Simulation summary

Compound & Symmetry & System & Method & Remark & Result & experiment \\
\hline
La4CuMn3O12 & P-1 & - & DFT-r2SCAN & - & net spin moment 0.50 Bohr magnetons per atom & - \\
AgBSe2 & I-42d & - & DFT-r2SCAN & - & formation enthalpy -0.13 eV per atom & - \\
Li2PdO2 & Immm & - & r2SCAN+rVV10 & - & G 49 GPa; elastic modulus 127 GPa & - \\
MnFeGaGe2 & P3m1 & - & DFT-r2SCAN & - & G 26 GPa; elastic modulus 72 GPa & - \\
NiAs-type BaO & - & - & HSEsol & - & calculated Eg^dir 3.78 eV; volumetric mass density 6.26 g cm⁻³; formation energy with respect to competing phases 120 meV atom⁻¹ & BaO (NaCl type, Fm-3m): smallest direct gap 3.98 eV (single crystal, 2 K, direct gap at X point); BaO (rock salt, Fm-3m): density 6.001 g/cm³ (296 K, X-ray density) \\
MgFe2F6 & P1 & - & r2SCAN+U & - & volume per atom 11.7 Å^3/atom & - \\
NaBeN & Cmce & - & DFT-r2SCAN & - & volume per atom 10.8 Å^3/atom & - \\
KSbF6 & Ia-3 & - & DFT-HSE06 & - & calculated energy gap 7.79 eV & - \\
MnFeBeB & Pmn21 & - & DFT-r2SCAN & - & volumetric mass density 6.20 g cm⁻³; formation energy with respect to competing phases 91 meV atom⁻¹; atomisation energy per atom 4.70 eV per atom; total DOS at the Fermi energy 0.25 per eV per atom & - \\
B2O3 & P3_2 & - & r2SCAN0 & - & volume per atom 7.2 Å^3/atom & B2O3 (P3121): volume 9.05 Å³/atom (diffraction) \\
Na3TlBi2 & I4_1/amd & - & DFT-r2SCAN & - & volume per atom 28.2 Å^3/atom & - \\
InBr & Cmcm & - & r2SCAN+rVV10 & no self-trapped carrier was found & self-trapping energy EST of a hole 0.00 eV & - \\
NaPdBr3 & R-3 & - & r2SCAN+rVV10 & - & volumetric mass density 4.67 g cm⁻³; formation energy with respect to competing phases 92 meV atom⁻¹; atomisation energy per atom 2.87 eV per atom & - \\
LuCrF5 & P4/mmm & - & DFT-r2SCAN & - & volume per atom 20.1 Å^3/atom & - \\
cubic K2GeF6 & - & - & DFT-HSE06 & - & volume per atom 16.1 Å^3/atom & K2GeF6 (P-3m1): volume 14.13 Å³/atom (diffraction) \\
CsLi2GdI6 & R-3 & - & DFT-PBE & - & volume per atom 46.9 Å^3/atom & - \\
CoFe5O8 & P222_1 & - & r2SCAN+U & - & largest atomic magnetic moment 3.96 Bohr magnetons; saturation magnetisation μ_0M_s 0.55 T; energy gain of the FM state over the most stable alternative spin configuration -200 meV per magnetic atom & - \\
ordered AsSe0.5S0.5 & Pc & - & rev-vdW-DF2 & - & volumetric mass density 4.22 g cm⁻³ & - \\
Cs2Re2Se5 & R-3c & - & r2SCAN+rVV10 & - & volumetric mass density 5.90 g cm⁻³; formation energy with respect to competing phases 15 meV atom⁻¹; atomisation energy per atom 4.29 eV per atom & - \\
FrPbI3 & Pnma & - & r2SCAN+rVV10 & - & net spin moment 0.00 Bohr magnetons per atom & - \\
LaRh3ZnSi & P-6m2 & - & DFT-r2SCAN & - & net spin moment 0.00 Bohr magnetons per atom & - \\
LaSmSb & P4/nmm & - & DFT-r2SCAN & - & volume per atom 32.1 Å^3/atom & - \\
Be2ZnP2 & P-3m1 & - & DFT-r2SCAN & - & net spin moment 0.00 Bohr magnetons per atom & - \\
CuMn2F6 & C2 & - & DFT-r2SCAN & - & volume per atom 12.2 Å^3/atom & - \\
Ta3V2Si3C & P63/mcm & - & DFT-PBE & - & net spin moment 0.00 Bohr magnetons per atom & - \\
Ruddlesden-Popper Sr3Fe2O6 & I4/mmm & - & r2SCAN+U+rVV10 & - & largest atomic magnetic moment 3.72 Bohr magnetons; saturation magnetisation μ_0M_s 0.00 T; energy gain of the FM state over the most stable alternative spin configuration -209 meV per magnetic atom & - \\
Li3EuSb2 & P-3m1 & - & r2SCAN+rVV10 & - & bulk modulus K 39 GPa & - \\
La2NiAlO6 & C2/m & double counting: following, kelvin: 600 & PBEsol+DMFT at 600 K, paramagnetic & - & largest persistent on-site moment along one axis in the paramagnetic DMFT solution 1.0 Bohr magnetons; largest DMFT instantaneous on-site magnetic moment (z component) 1.34 Bohr magnetons & - \\
K2S3O10 & C2 & - & DFT-PBE & - & volume per atom 17.9 Å^3/atom & - \\
CdI2 & R3m & - & r2SCAN+rVV10 & - & formation enthalpy -0.71 eV per atom & CdI2 (hexagonal): formation enthalpy -204.2 kJ/mol, or -0.7055 eV/atom (298 K) \\
CoReF6 & R-3 & - & r2SCAN+U & - & calculated Eg^dir 2.82 eV & - \\
ScNi4Si4 & P4/mmm & - & DFT-r2SCAN & - & volumetric mass density 4.87 g cm⁻³; atomisation energy per atom 5.05 eV per atom; total DOS at the Fermi energy 0.60 per eV per atom & - \\